{"compound": "Ba₃In₂Ge₂", "space_group": "Immm, No. 71", "method": "DFT-PBEsol", "incompressibility [GPa]": 34}
{"compound": "Ti₂VSn", "space_group": "P4/mmm, No. 123", "method": "PET-OMat-S (machine-learned potential)", "incompressibility [GPa]": 115}
{"compound": "FeNiZn2", "space_group": "P4/mmm", "method": "PET-OMat-S (machine-learned potential)", "incompressibility [GPa]": 133}
{"compound": "Cu₅PdAu₆In₄", "space_group": "Fmmm, No. 69", "method": "PET-OMAD-S (machine-learned potential)", "incompressibility [GPa]": 125}
{"compound": "Ta5Nb", "space_group": "R-3m", "method": "DFT-HSE06", "incompressibility [GPa]": 205}
{"compound": "GaAl₃As₂Sb₂", "space_group": "Pm, No. 6", "method": "DFT-PBEsol", "incompressibility [GPa]": 62}
{"compound": "MnCoPdAu₆", "space_group": "Cm, No. 8", "method": "DFT-PBEsol", "incompressibility [GPa]": 173}
{"compound": "HfNbAg2Ge4", "space_group": "Imma", "method": "PET-OMat-S (machine-learned potential)", "incompressibility [GPa]": 108}
{"compound": "CaNiAl", "space_group": "Pbcm, No. 57", "method": "DFT-PBEsol", "incompressibility [GPa]": 67}
{"compound": "Ru₃Co₂Cu", "space_group": "Amm2, No. 38", "method": "PET-OMat-S (machine-learned potential)", "incompressibility [GPa]": 197}
{"compound": "YScCu", "space_group": "I4mm, No. 107", "method": "DFT-PBEsol", "incompressibility [GPa]": 65}
{"compound": "In3Ga3PAs5", "space_group": "Cm", "method": "DFT-PBEsol", "incompressibility [GPa]": 62}
{"compound": "Sc₂Te₃", "space_group": "R-3, No. 148", "method": "WC", "incompressibility [GPa]": 39}
{"compound": "Ca₄PoTe₃", "space_group": "Pm-3m, No. 221", "method": "GAM", "incompressibility [GPa]": 31}
{"compound": "Mo4RuRh7Co4", "space_group": "Fmm2", "method": "DFT-PBEsol", "incompressibility [GPa]": 298}
{"compound": "Pt₃B₂", "space_group": "R-3c, No. 167", "method": "PET-OMAD-S (machine-learned potential)", "incompressibility [GPa]": 256}
{"compound": "Ga₂BP₃", "space_group": "Cm, No. 8", "method": "PET-OMat-S (machine-learned potential)", "incompressibility [GPa]": 95}
{"compound": "Ca3SnSe4", "space_group": "Pm-3m", "method": "PET-MAD-S 1.6 (machine-learned potential)", "incompressibility [GPa]": 54}
{"compound": "ZrTiTa₃Si₄", "space_group": "P2₁, No. 4", "method": "MACE-MPA-0 (machine-learned potential)", "incompressibility [GPa]": 191}
{"compound": "Ge₆S₃Se₂Te", "space_group": "Cm, No. 8", "method": "DFT-PBEsol", "incompressibility [GPa]": 31}
{"compound": "Zr₄Ta₂Si₅", "space_group": "C2/m, No. 12", "method": "DFT-r2SCAN", "incompressibility [GPa]": 102}
{"compound": "NiAg₂Zn₅", "space_group": "I4/mmm, No. 139", "method": "MACE-MPA-0 (machine-learned potential)", "remark": "doubtful: it relaxed to a cell whose proportions differ from the given one's by over 8%", "incompressibility [GPa]": 92}
{"compound": "Sr₂TaNbN₂O₄", "space_group": "I4, No. 79", "method": "DFT-PBEsol", "incompressibility [GPa]": 143}
{"compound": "MgSbSe₂I", "space_group": "C2/m, No. 12", "method": "DFT-PBEsol", "incompressibility [GPa]": 34}
{"compound": "TaNb₃Ir₅", "space_group": "Imm2, No. 44", "method": "MACE-MPA-0 (machine-learned potential)", "incompressibility [GPa]": 270}
{"compound": "SrRuO₃", "space_group": "P6₃/mmc, No. 194", "method": "SevenNet-l3i5 (machine-learned potential)", "incompressibility [GPa]": 123, "lab value": "SrRuO3 (Pnma): bulk modulus 171.5 GPa (polycrystal, speeds of sound)"}
{"compound": "RuCo₃Ni₃Zn", "space_group": "Fmm2, No. 42", "method": "MACE-MPA-0 (machine-learned potential)", "incompressibility [GPa]": 191}
{"compound": "Cd₂MnNbO₆", "space_group": "C2, No. 5", "method": "DFT-HSE06", "remark": "not the ground state", "incompressibility [GPa]": 155}
{"compound": "Ti5Mn3In", "space_group": "Imm2", "method": "MACE-MPA-0 (machine-learned potential)", "incompressibility [GPa]": 111}
{"compound": "CoPd₂", "space_group": "C2/m, No. 12", "method": "DFT-PBEsol", "incompressibility [GPa]": 206}
{"compound": "Ta₅Mo", "space_group": "P4/mmm, No. 123", "method": "EAM (force field)", "incompressibility [GPa]": 200}
{"compound": "Sc₂ZrNiCu₂AlGa₂", "space_group": "Amm2, No. 38", "method": "DFT-r2SCAN", "incompressibility [GPa]": 119}